As measured, Cl (Cmce) at ambient pressure has a highest zone-centre phonon of 540 cm⁻¹ (15 K, Raman spectroscopy). PET-OMAD-S+D3(BJ) (machine-learned potential) gives Cl in Cmce (at 1.5 GPa) (remark: doubtful: it relaxed to a cell whose proportions differ from the given one's by over 8%; without LO-TO splitting) a maximum zone-center phonon frequency (no LO-TO splitting) of 463 cm^-1.

PBEsol gives ordered Si$_{0.5}$Ge$_{0.5}$S$_2$ in I$\bar{4}$ a cell volume per atom of 22.5 A^3/atom.

PBEsol predicts that InIrZrMg in F$\bar{4}$3m has a cell volume per atom of 17.6 A^3/atom.

LAK gives ZrAu$_2$K$_2$Te$_4$ in C222 a threshold energy for strong absorption (10 per micrometer) of 1.666 eV, a power reflection coefficient at 589 nm of 38.32 %, a refractive index at 589 nm of 3.521, an extinction coefficient at 589 nm of 1.547, a refractive index at 193 nm of 1.703 and an extinction coefficient at 193 nm of 1.660.

SevenNet-l3i5 (machine-learned potential) predicts that BiPb$_3$O$_6$ in R$\bar{3}$ has a cell volume per atom of 16.6 A^3/atom.

In experiments on LiAlO2 (P41212) at ambient pressure, the volume is 10.52 Å³/atom (diffraction). PBEsol predicts that lithium metaaluminate in P6$_3$/mmc (under 8 GPa pressure) has a cell volume per atom of 9.3 A^3/atom.

r2SCAN+D3(BJ) gives C$_2$As$_4$O$_4$Se$_3$ in C2/c an effective mass of electrons of 1.42 mₑ.

OFR2 predicts that NiCo$_2$MoSi$_5$ in Cm (+0.5% [001] uniaxial strain) has a computed energy gap of 0.00 eV.

PBEsol gives Al$_6$P$_4$SbAs in C222 (remark: without LO-TO splitting) a maximum zone-center phonon frequency (no LO-TO splitting) of 423 cm^-1.

MACE-MPA-0 (machine-learned potential) gives FeTa$_6$C$_3$S$_6$ in C2/m an isotropic shear modulus μ (Hill approximation) of 105.6 GPa, a modulus of elasticity (Hill average) of 257.8 GPa, a Hill-averaged Poisson ratio of 0.220, a longitudinal acoustic velocity (polycrystalline average) of 5.502 km s⁻¹, a polycrystalline transverse sound velocity of 3.295 km s⁻¹ and a Debye temperature from elastic constants of 443.9 K.

SevenNet-0 (machine-learned potential) gives Zr6AuBi2 in P-62m (remark: without LO-TO splitting) a maximum zone-center phonon frequency (no LO-TO splitting) of 169 cm^-1.

r2SCANh predicts that TlIBr$_6$ in R$\bar{3}$m has a computed energy gap of 1.93 eV.

PBEsol gives ordered CuI$_{0.75}$Cl$_{0.25}$ in P$\bar{4}$3m (-1.5% biaxial (001) strain at constant perpendicular cell length) an effective mass of electrons of 0.17 mₑ.

r²SCAN gives VTiN$_2$ in C2/m a cell volume per atom of 9.2 A^3/atom.

PBEsol gives Al$_3$IrTa$_2$ in P6$_3$/mmc (under 16 GPa pressure) a cell volume per atom of 14.2 A^3/atom.

HSE06 predicts that KInI3 in R3 has a ΔE$_f$ of -1.06 eV atom⁻¹.